Simulation summary

Formula & Symmetry & System & measured & Functional & Remark & Result \\
\hline
Ti$_{2}$TaBa$_{3}$O$_{9}$ & P4/mmm & +2% uniaxial deformation along [110] & - & GGA-PBE & - & lattice parameter a 4.099 Å; lattice constant c 12.22 Å; density 6.733 g/cm3; mean NN distance 2.176 Å; shortest bond length from Ba to its first coordination sphere 2.797 Å; longest Ba–neighbour distance in the first coordination sphere 2.993 Å \\
Pb2CGe & P-4m2 & - & - & rev-vdW-DF2 & doubtful: it includes the strain energy of another functional's geometry & formation energy 1.02 eV/atom \\
GaIn$_{2}$N$_{3}$ & P3m1 & - & - & GGA-PBEsol & - & lattice parameter a 3.417 Å; lattice constant c 16.75 Å; density 6.697 g/cm3; mean NN distance 2.045 Å; shortest bond length from Ga to its first coordination sphere 1.926 Å; longest Ga–neighbour distance in the first coordination sphere 2.052 Å \\
FePt$_{3}$ & P4/mmm & - & FePt3 (isoferroplatinum, Pm-3m): density = 18.41 g/cm³ (calculated from X-ray cell) & LDA & - & lattice parameter a 3.842 Å; lattice constant c 3.806 Å; density 18.95 g/cm3; mean NN distance 2.704 Å; shortest bond length from Fe to its first coordination sphere 2.704 Å; longest Fe–neighbour distance in the first coordination sphere 2.716 Å \\
Hf$_{2}$BiKO$_{6}$ & P4/mmm & - & - & MS2 & doubtful: it includes the strain energy of another functional's geometry & formation energy -2.76 eV/atom \\
YNaSeTe & R3m & - & - & PET-MAD-S 1.6 (machine-learned potential) & - & lowest optical phonon frequency at Γ (imaginary shown as negative) 105.2 cm-1 \\
Föppl-structure LiO & - & - & - & GGA-PBEsol & - & static ε$_{r}$ 9.0 \\
PtTe2 & P-3m1 & - & - & LDA & - & electronic density of states near the Fermi level (within about 0.2 eV) 0.409 states/eV per atom \\
SnSi$_{5}$Ge$_{6}$ & Cm & - & - & SevenNet-l3i5 (machine-learned potential) & without LO-TO splitting & maximum zone-center phonon frequency (no LO-TO splitting) 347 cm-1 \\
NbAs & I41md & -1.5% biaxial strain in the (100) plane & unstrained NbAs (I41md): band gap = 0 eV (metallic, no gap) & GGA-PBE & - & theoretical band gap 0.00 eV \\
Li$_{2}$Si$_{2}$O$_{5}$ & Ccc2 & biaxially strained by +3% in the (001) plane & - & GLLB-SC & - & conduction-band effective mass 0.60 mₑ \\
Pd2Si & Fm-3m & - & - & MACE-MPA-0 (machine-learned potential) & - & lowest optical phonon frequency at Γ (imaginary shown as negative) 174.4 cm-1 \\
Mo$_{3}$WS$_{4}$Te$_{4}$ & Pm & - & - & PBE+D3(BJ) & - & electronic density of states near the Fermi level (within about 0.4 eV) 0.354 states/eV per atom \\
HfV2O6 & C222 & -3% biaxial strain in the (100) plane & - & SevenNet-l3i5 (machine-learned potential) & - & cell volume per atom 20.8 A^3/atom \\
MgGeN$_{2}$ & P3m1 & -0.8% uniaxial deformation along [0001] & MgGeN2 (Pna21): band gap = 4.28 eV (film, optical transmittance) & HSE06 & - & theoretical smallest valence-to-conduction band gap at the same k-point 1.208 eV \\
Li$_{2}$PbNBi & P4mm & - & - & PET-OMAD-S (machine-learned potential) & - & cell volume per atom 19.0 A^3/atom \\